DFT results

Compound	Symmetry	Case	Method	Remark	Cell volume per atom [Å^3/atom]	measured
Ag2AsInS4	No. 39	-	DFT-r2SCAN	-	23.9	-
K2H4CoS2O10	P-1	-	DFT-PBEsol	-	11.5	-
Nb15Co intermetallic	No. 65	under uniaxial strain of +1.6% in the [010] direction	DFT-PBEsol	-	17.1	-
ClSV	No. 12	-	rev-vdW-DF2	-	18.2	-
CuCNS	P63mc	-	SevenNet-l3i5 (machine-learned potential)	-	17.5	CuCNS (Pbca): volume = 16.53 Å³/atom (diffraction)
BaCa2CdInZn2	No. 160	-	SG4	-	29.0	-
C6Si3Ti2V	No. 156	-	DFT-PBEsol	-	11.3	-
Mo3Se2Te6Ti	No. 156	-	r2SCAN+rVV10	-	24.9	-
Ta2NbW5 intermetallic	No. 65	-	DFT-r2SCAN	-	16.5	-
lanthanum gold nitride La3AuN3	No. 123	under uniaxial strain of +0.75% in the [100] direction	DFT-HSE06	-	18.4	-
TaNb2MoCo8 intermetallic	No. 156	at 2.5 gigapascals	DFT-r2SCAN	doubtful	12.6	-
C18H18Cl2N2O2	No. 2	(010) plane strained biaxially by -3%	r2SCAN+rVV10	-	9.3	unstrained C18H18Cl2N2O2 (P-1): volume = 10.47 Å³/atom (295 K, diffraction)
tungsten carbide WC	No. 141	-	MACE-MPA-0 (machine-learned potential)	-	11.3	WC (P-6m2): volume = 10.38 Å³/atom (diffraction)
ScPtCu2 intermetallic	No. 123	-	DFT-HSE06	-	15.0	-
spinel GeMg2O4	-	-	DFT-PBEsol	-	10.1	volume = 10.01 Å³/atom (diffraction)
Cd2Cu4HfS8Sn	No. 38	under uniaxial strain of -1.6% in the [100] direction	DFT-r2SCAN	-	21.0	-
rubidium thallium silver telluride RbTlAg2Te2	No. 164	ordered, space group P-3m1, 25% unlike pairs	DFT-r2SCAN	-	32.3	-
C4H6O2	No. 43	-	PBEsol+D3(BJ)	-	8.7	-
ordered Mg0.5Cd0.5CoTe2	No. 119	-	DFT-PBEsol	-	21.9	-
Y4Co2Sn5 intermetallic	No. 12	(010) plane strained biaxially by +1%	SevenNet-0 (machine-learned potential)	-	23.9	-
zirconium sulfide Zr2S	No. 194	at 7.5 gigapascals	r2SCAN+SOC	-	19.4	-
zirconium iron silicide Zr2FeSi3	No. 194	-	DFT-PBEsol	-	14.3	-
brownmillerite Al2Ca2O5	-	-	DFT-PBEsol	-	11.3	-
ZnAl2GeO6	P-6m2	-	DFT-r2SCAN	-	10.4	-